First-principles data

Q: What does HSE give for the (001) facet of V-Ru-Ga compound V2Ru2Ga (Cmcm, No. 63) (8.3-Å-thick slab) (remark: doubtful: it includes the strain energy of another functional's geometry)?
A: The γ_surf is 2.63 J m-2.

Q: What does GGA-PBEsol give for LiCl (lithium chloride) (P42/mnm, No. 136)?
A: The volume is 21.0 Å^3/atom.
In experiments on LiCl (Fm-3m), the volume is 17.00 Å³/atom (diffraction).